First-principles data

When Ta2O5 (Pmmm) at ambient pressure is measured, the volume is 12.73 Å³/atom (diffraction). PET-OMat-S (machine-learned potential) gives B-tantalum pentoxide (under 4 GPa pressure) a V/N of 12.0 A^3/atom.

PET-OMat-S (machine-learned potential) predicts that NaGdO2 (#141) (+2% (001) biaxial strain) has an energy relative to the unstrained structure of 6.763 meV per atom and a mean biaxial stress (tension positive) of 3.682 GPa.

When BaTiO3 (P4mm) is measured, the electron mass is 6.5 m_e (n-type). GGA-PBE gives cubic barium titanate (under +3.6% shear between [001] and [110]) a me* of 0.60 mₑ.

PBE0@PBE predicts that beta-PtI2 (P21/c) (+3% shear strain between [100] and [010]) has a calculated direct band gap of 2.389 eV.

PBE+D3(BJ) gives TiPtS4 (#10) (under 4.5 GPa pressure) (remark: without LO-TO splitting) a top zone-centre optical mode of 365 cm⁻¹.

GGA-PBEsol predicts that CoCu (#187) (+1.6% [11-20] uniaxial strain, lateral dimensions fixed) has a density of states N(E) averaged over approximately EF ± 0.2 eV of 1.047 states/eV per atom, a mean Fermi speed of 3.107 10⁵ m/s, an electron spin polarization in an energy window around EF of -68.07 %, a maximum site-projected spin moment of 1.706 μ_B and an energy relative to the unstrained structure of 1.614 meV per atom.

Measurements on CaF2 (Fm-3m) find a smallest direct gap of 12.1 eV (far-UV reflectance). GW (G0W0 from PBE) gives α-calcium fluoride a calculated direct band gap of 11.02 eV.

MACE-MPA-0 (machine-learned potential) gives Cu4Ag2GaSn (Amm2) (-1% biaxial strain in the (010) plane) a V/N of 15.2 A^3/atom.

TPSS gives SnGe5 (P3m1) (at 3 GPa) a V/N of 24.5 A^3/atom.

optB88-vdW gives SrFe2HfO6 (#146) (+2% (0001) biaxial strain) a calculated direct band gap of 0.926 eV.

r2SCAN+rVV10 gives SrSc2B2O7 (#155) (cell parameters taken from BaSc2B2O7) a calculated energy gap of 4.63 eV.

GGA-PBEsol predicts that HfNi5 (#216) (under +3% shear between [110] and [001]) (remark: doubtful: the k-mesh, or the interpolation on it, may be too coarse) has a density of states N(E) averaged over approximately EF ± 0.2 eV of 1.102 states/eV per atom.

revPBE predicts that PbGe (#216) (remark: without LO-TO splitting) has a top zone-centre optical mode of 164 cm⁻¹.

GGA-PBEsol gives RuNiSi4 (R-3m) (at 7.5 GPa) a relative volume change of -4.019 %.

Experiment gives unstrained MgTiO3 (R-3) a static permittivity of 17 (ceramic, at 5 GHz). GGA-PBE gives magnesium titanate (#161) (cell parameters taken from MgSiO3) a static dielectric constant κ of 17.7.

GGA-PBE predicts that SrPbSc4O8 (#38) has a V/N of 13.1 A^3/atom.

In the lab, Cu2In (P63/mmc) shows a = 4.294, c = 5.233 Å (powder X-ray diffraction). GGA-PBEsol predicts that eta-Cu2In (#194) has a crystallographic density Dx of 9.123 g/cc, a mean NN distance of 2.569 Å, an a-axis length of 4.397 Å, a unit cell dimension c of 5.261 Å and an average distance from the Cu site to its first coordination shell of 2.784 Å.

LDA gives aluminum chloride (#12) (biaxially strained by +2.4% in the (001) plane, cell otherwise fixed) a me* of 0.48 mₑ.

LDA gives a sheet of CrSbS3 (+1.2% biaxial strain in its plane) (remark: doubtful) a work function φ of 5.22 eV.

PET-OMAD-S+D3(BJ) (machine-learned potential) predicts that HfAsI (P3m1) has a ΔEf of -0.85 eV atom⁻¹.

GGA-PBEsol gives ordered PtGe0.375Si0.625 (#6) (+1% (001) biaxial strain) a density of states N(E) averaged over approximately EF ± 0.4 eV of 0.271 states/eV per atom.

HSE gives antifluorite potassium telluride a calculated energy gap of 2.57 eV.

PBE+D3(BJ) predicts that Al2NP (#160) (-1% (0001) biaxial strain) has an energy relative to the unstrained structure of 1.959 meV per atom and a mean biaxial stress (tension positive) of -1.783 GPa.

rev-vdW-DF2 gives CuAlTi2O6 (#146) (-0.75% (0001) biaxial strain) (remark: doubtful) an orientationally averaged effective hole mass (harmonic average) of 4.193 mₑ.

LDA gives Sb3B5N8 (#156) (remark: doubtful: it includes the strain energy of another functional's geometry) a ΔEf of -0.17 eV atom⁻¹.

PBE+D3(BJ) predicts that AlB3N3P (Cm) (-1.5% uniaxial strain along [001], other dimensions held) has a calculated energy gap of 0.00 eV.

WC predicts that ordered Ta0.25Nb0.75As0.5P0.5 (#25) (remark: doubtful: it includes the strain energy of another functional's geometry) has a ΔEf of -0.87 eV atom⁻¹.

GGA-PBE gives SrCaIrO4 (#107) a calculated energy gap of 0.00 eV.

When CdSe (P63mc) is measured, the volume is 28.05 Å³/atom (diffraction). PBEsol+SOC gives B1 cadmium selenide a V/N of 22.4 A^3/atom.

In experiments on unstrained Si3N4 (P63/m), the volume is 10.39 Å³/atom (200 K, diffraction). GFN1-xTB (tight binding) predicts that beta-silicon nitride (#176) (-2% (10-10) biaxial strain) has a V/N of 11.1 A^3/atom.

GGA-PBEsol predicts that Pt3TeSSe4 (#8) has a V/N of 20.2 A^3/atom.

r²SCAN gives Mn3O4F2 (#58) a calculated k-mesh bandgap (can be wider than the actual bandgap, values under 0.1 eV given as 0) of 0.00 eV.